First-principles data

At the DFT-r2SCAN level, ScTi2Ga4 (I4/mmm, No. 139) shows an atomic volume of 16.8 A^3/atom.
At the DFT-r2SCAN level, CsDyZnTe3 (Cmcm, No. 63) shows a shear modulus μ of 13 GPa and an elastic modulus (E) of 31 GPa.
According to DFT-r2SCAN, LiAg3O4 (P-1) (temperature: 300) has a four-phonon (4ph) share of scattering among the phonons responsible for heat transport at room temperature from the Peierls–Boltzmann equation in r2SCAN of 8.4 % and a r2SCAN BTE mean free path Λ50 at 50% thermal conductivity accumulation at room temperature of 18.4 nm.
At the DFT-r2SCAN level, Fe2CuGe2 (Pmma) shows an atomic volume of 13.5 A^3/atom. Measurements on it find a volume of 13.39 Å³/atom (diffraction).
According to r2SCAN+U, VSbO5 (C2/c) has a r2SCAN+U phonon thermal conductivity in the a direction at room temperature from Boltzmann transport theory of 4.01 W m⁻¹ K⁻¹, a lattice thermal conductivity along the b axis at room temperature (BTE, r2SCAN+U) of 3.34 W m⁻¹ K⁻¹, a lattice thermal conductivity along the c axis at room temperature (BTE, r2SCAN+U) of 5.24 W m⁻¹ K⁻¹, a r2SCAN+U Boltzmann-transport lattice thermal conductivity κl along the highest-κ direction at room temperature of 5.75 W m⁻¹ K⁻¹, a phonon mean free path at 50% cumulative lattice thermal conductivity at room temperature (BTE, r2SCAN+U) of 11.4 nm and an orientation-averaged κph at room temperature with all elements monoisotopic (Boltzmann transport, r2SCAN with a Hubbard U correction) of 4.36 W m⁻¹ K⁻¹.
At the r2SCAN+rVV10 level, the (100) surface plane of RbBi4Se7 (C2/m, No. 12) (remark: may be polar) shows a surface energy σ of 0.41 J m-2.
According to r2SCANh, Ba3V4O13 (C2/c, No. 15) has a calculated minimum vertical gap between the valence and conduction bands of 4.38 eV, a crystallographic density Dx of 4.07 g/cc and an energy relative to competing phases of 1 meV/atom.
According to DD-r2SCANH with spin-orbit coupling, monoclinic silver orthovanadate has an Eg^dir − Eg (DD-r2SCANH) of 0.42 eV.
According to DFT-r2SCAN, the (110) surface of Mg4TeSe3 (Pmn21) has a surface energy σ of 0.46 J m-2.
According to DFT-r2SCAN, Ti3Cu4Al2 (P-3m1, No. 164) has a ΔEf of -0.29 eV per atom.
According to r2SCAN+DMFT at 600 K with a fixed double counting, NbFe6Ge6 (P6/mmm, No. 191) has a resistivity change with the assumed scattering rate scaled by 0.1 of 9 %, a thermoelectric power factor S²σ of the paramagnetic phase at 600 K from DMFT of 0.1 μW/(cm K²) and a paramagnetic DMFT electronic thermal conductivity at 600 K of 10.6 W m⁻¹ K⁻¹.
According to DFT-r2SCAN, La5Ni6In11 (Cmmm, No. 65) has an incompressibility of 80 GPa.
According to r2SCAN+U, Mn2FeTaO6 (R3, No. 146) (remark: without LO-TO splitting) has an ω_max(Γ) of 738 cm-1.
According to DFT-r2SCAN, NdGeF (Cmcm, No. 63) has a ΔEf of -2.42 eV per atom.
At the DFT-r2SCAN level, the (103) surface plane of lanthanum copper oxysulfide (P4/nmm, No. 129) shows a surface energy σ of 0.78 J m-2.
At the DFT-PBEsol level, Y2Pt2In (P4/mbm, No. 127) shows an electron-phonon resistivity ρe-ph at room temperature in the lowest-resistivity direction (SOC included) of 37.88 micro-ohm cm, an electrical resistivity anisotropy ratio (max/min) including spin-orbit coupling of 1.44, an electrical resistivity due to phonon scattering at 77 K in the Ziman approximation, with spin-orbit interaction of 9.83 micro-ohm cm, a phonon-limited temperature coefficient of resistivity α (300 K, SOC included) of 0.345 % per K, a Drude electron collision time at room temperature with spin-orbit effects included of 7.1 fs and a plasma frequency (PBEsol+SOC) of 3.80 eV.
According to DFT-HSE06, SrTi2O5 (Pmmn, No. 59) has a ΔEf of -3.26 eV per atom.
At the phonons alone in r2SCAN, at 300 K level, Ca2Pd6As5 (I4/mmm, No. 139) shows a r2SCAN electron mean free path at room temperature, including any spin-orbit correction of 3.4 nm and a phonon-limited electrical resistivity at room temperature of 46.60 micro-ohm cm.
At the r2SCAN+rVV10 level, SrPtSn (Pnma, No. 62) shows a magnetic moment per atom of 0.00 μ_B/atom.
At the HSE06+D3 level, Sb2TeSe2 (R-3m, No. 166) shows an atomic volume of 26.9 A^3/atom. Measurements on Sb2TeSe2 (R3m) find a volume of 28.79 Å³/atom (diffraction).
According to r2SCAN+U, clinopyroxene magnesium metagermanate has a calculated band-gap energy of 3.45 eV. Experiment gives MgGeO3 (Pbca) an optical gap of 5.68 eV (polycrystal, 295 K, diffuse reflectance).
At the r2SCAN+rVV10 level, K5CuI4 (I4/mmm) shows a crystallographic density Dx of 3.02 g/cc, an energy relative to competing phases of 150 meV/atom and an atomisation energy per atom of 2.66 eV per atom.
At the BSE on r2SCAN level, orthorhombic lanthanum scandate shows a X-ray linear dichroism (XLD) at the oxygen K edge of 1.12 Mb and a BSE depth of the lowest-energy O K-edge XAS peak below the CBM of 0.4 eV.
At the r2SCAN+rVV10 level, NdSiBO5 (P31, No. 144) (remark: 4f moments left out) shows a magnetic moment per atom of 0.00 μ_B/atom.
At the DFT-HSE06 level, Ba2AgInO4 (P4/mbm) shows a calculated band-gap energy of 2.56 eV.
According to r2SCAN+rVV10, Ba8P5Br (I-4) has a largest eigenvalue of κ_lat (r2SCAN, phonon BTE, T = 300 K) of 1.23 W m⁻¹ K⁻¹.
According to r2SCAN+U, CaMnSnO4 (Pnma, No. 62) has an atomic volume of 12.6 A^3/atom.
According to DFT-r2SCAN, spinel CdIn2O4 (Fd-3m) has an incompressibility of 147 GPa.
According to a model fitted to full electron-phonon transport (PBEsol, on bands fitted to HSE06's), scandium aluminate perovskite has a peak directionally averaged thermoelectric power factor for electrons, predicted by a model fit to full matrix elements of 5.5 μW/(cm K²).
At the DFT-r2SCAN level, Ruddlesden-Popper Ba2RuO4 shows a shear modulus μ of 58 GPa and an elastic modulus (E) of 149 GPa.
At the DFT-r2SCAN level, Ho4As3S (I4/mmm, No. 139) shows an incompressibility of 90 GPa.
At the DFT-r2SCAN level, TmCoSi2 (Cmcm, No. 63) shows a ρλ product of 12.5 10⁻¹⁶ Ω m², a resistivity × electron MFP, best axis of 8.3 10⁻¹⁶ Ω m², a ρλ along the worst axis of 34.3 10⁻¹⁶ Ω m² and a current spin polarisation (positive for majority spin) of 0.00 %.